| crystal | space group | case | theory | remark | result | experiment |
|---|---|---|---|---|---|---|
| CGeSnV | Cc, #9 | pressure: 5 GPa | r2SCAN | - | atomic volume 15.1 Å3/atom | - |
| InN6ScW2 | Pm, #6 | - | HSE06 | - | calculated energy gap 2.45 eV | - |
| CSi2SrW2 | P4/mmm, #123 | - | MACE-MPA-0 (machine-learned potential) | - | bulk modulus K 148 GPa | - |
| AlAu4Sc | F-43m, #216 | - | r2SCAN | - | heat of formation -0.24 eV/atom | - |
| CaS4Sr3 | Pm-3m, #221 | - | PBEsol | - | heat of formation -2.19 eV/atom | - |
| In4AsBi3 | P-43m | on the lattice of Ga4AsBi3 | r2SCAN | - | mean nearest-neighbor separation 2.607 angstrom; average nearest-neighbor distance at the 4-coordinate In site 2.679 angstrom | - |
| AcRb2S2Te2Y | P2/m, #10 | - | r²SCAN+SOC | - | atomic volume 36.1 Å3/atom | - |
| Pd4S | P-421c | +2% uniaxial strain along [110], other dimensions held | r2SCAN | without LO-TO splitting | top zone-centre optical mode 315 cm⁻¹ | - |
| Hf2In3Zr | Cmmm, #65 | - | rev-vdW-DF2 | doubtful: it includes the strain energy of another functional's geometry | heat of formation -0.27 eV/atom | - |
| CuGaMo4 | I422, #97 | - | PET-OMat-S (machine-learned potential) | - | bulk modulus K 183 GPa | - |
| Zn4OTe3 | P-43m | - | HSE06 | - | lowest optical-branch frequency at the BZ center (negative for an imaginary mode) 64.33 cm⁻¹ | - |
| KScSeTe | R3m, #160 | - | PBEsol | - | CBM effective mass 0.59 m0 | - |
| Pd5SbGe | P4/mmm | - | optB88-vdW | - | N(E) within ~0.2 eV of EF 0.394 states/eV per atom | - |
| HfLa2MgO6 | R-3, #148 | lattice parameters set to MgLa2GeO6 values | DD-r²SCANH | - | calculated energy gap 7.32 eV | - |
| Cu3Sc3Se8Si | P-4, #81 | - | PET-OMAD-S (machine-learned potential) | - | C44 14.23 GPa; νH 0.406; polycrystalline longitudinal elastic wave velocity vl 3.710 km/s; polycrystalline transverse sound velocity 1.478 km/s; elastic-constant Debye temperature TD 173.2 K | - |
| Ag2Ba3Pd4Sr | C2, #5 | - | PET-OMAD-S (machine-learned potential) | - | heat of formation -0.45 eV/atom | - |
| CsRbS | P63/mmc | - | PET-OMAD-S (machine-learned potential) | - | atomic volume 33.7 Å3/atom | - |
| SiSrZn | P63/mmc, #194 | - | BEEF-vdW | - | N(E) within ~0.2 eV of EF 0.199 states/eV per atom | - |
| NbRbSe3 | Cmc21, #36 | under biaxial strain of +2% in the (001) plane | HSE06 | - | calculated energy gap 0.57 eV | - |
| Al2As3Ga2P | Fmm2, #42 | under biaxial strain of -0.75% in the (001) plane | r2SCAN | - | d_max from P to its first coordination shell 2.376 angstrom; relative change in the (001) interplanar spacing 0.678 % | - |
| BiBr6KNa2 | R3, #146 | - | HSE06 | - | heat of formation -1.44 eV/atom | - |
| AsCa2O7V | Cm, #8 | uniaxially strained by -0.5% along [100] | mBEEF | - | atomic volume 15.0 Å3/atom | - |
| NbCdCl4 | C2/m | - | HSE06+D3(BJ) | - | atomic volume 25.1 Å3/atom | - |
| CaF8Hg3 | Pm-3m, #221 | - | r2SCAN | - | isotropic shear modulus μ (Hill approximation) 24.69 GPa; modulus of elasticity (Hill average) 68.55 GPa; highest phonon frequency at q = 0 for the cell used in the calculation 380.9 cm⁻¹; enthalpy of mixing ΔH_mix from the Fm-3m end members CaF2 and HgF2 0.287 meV atom⁻¹; νH 0.388; polycrystalline longitudinal elastic wave velocity vl 4.173 km/s | - |
| Cu2Ga2SO3 | Cm | on the lattice of Cu2In2SO3 | r2SCAN | - | lowest optical-branch frequency at the BZ center (negative for an imaginary mode) -96.48 cm⁻¹ | - |
| AgBeCuSnTe4 | I-4, #82 | - | PBEsol | - | elastic-constant Debye temperature TD 207.5 K | - |
| CoIr4 | R-3m, #166 | - | r2SCAN | - | lattice constant a 2.696 angstrom; unit cell dimension c 32.55 angstrom; volumetric mass density 20.13 g/cc; mean nearest-neighbor separation 2.632 angstrom | - |
| SrIrNiB2 | I-4m2 | - | RPA@r²SCAN | - | heat of formation -0.36 eV/atom | - |
| HgPb2SSe2 | Imm2, #44 | - | r2SCAN | - | heat of formation -0.46 eV/atom | - |
| CCdN2 | I-42d, #122 | under biaxial strain of +0.75% in the (100) plane | r2SCAN | - | atomic volume 16.7 Å3/atom | unstrained CCdN2 (R-3m): volume 13.10 Å³/atom (diffraction) |
| C2SbSiTi4 | P-6m2, #187 | - | PBEsol | - | resistivity ρ at 300 K 17.5 μΩ-cm | - |
| cristobalite-type AlO4P | I-4, #82 | - | r2SCAN | - | atomic volume 15.4 Å3/atom | AlO4P (P3221): volume 12.88 Å³/atom (298 K, diffraction) |